Calculations on Ag₂MnZrSe₄ [Fmm2] with r2SCAN yield an average volume per atom of 27.0 Å^3/atom.

Calculations on CSe2 [Cmce] (at 1.5 GPa) with HSE06+D3 yield an average volume per atom of 26.6 Å^3/atom.

With rVV10, we obtain for Zr3Te5Se [R3] an average volume per atom of 30.6 Å^3/atom.

Calculations on Na₂CdSiS₂Se₂ [Fmm2] with r2SCAN yield an average volume per atom of 26.1 Å^3/atom.

With PET-OMat-S (machine-learned potential), we obtain for InO [I4/mmm] (at 4 GPa) an average volume per atom of 18.2 Å^3/atom.

With HISS, we obtain for CuAl3Sb2Te2 [P-4m2] an average volume per atom of 28.2 Å^3/atom.

Calculations on Cd₃TiRh₄ [P4/mmm] with PET-OMat-S (machine-learned potential) yield an average volume per atom of 16.3 Å^3/atom.

Calculations on SrRhSn [P4/nmm] with r2SCAN yield an average volume per atom of 25.8 Å^3/atom.

With HSE06, we obtain for CuSn [P21/m] an average volume per atom of 18.6 Å^3/atom. When CuSn (P63/mmc) is measured, the volume is 19.33 Å³/atom (diffraction).

With PBEsol, we obtain for CsAlS₂ [C2/c] (remark: doubtful: two programs disagree under PBEsol) an average volume per atom of 30.0 Å^3/atom.

With SOGGA11, we obtain for ordered Sr₀.₈Ba₀.₂S [I4/mmm] an average volume per atom of 29.6 Å^3/atom.

With CHGNet 0.3.0 (machine-learned potential), we obtain for Cs₂MoOBr₅ [I4mm] an average volume per atom of 37.1 Å^3/atom.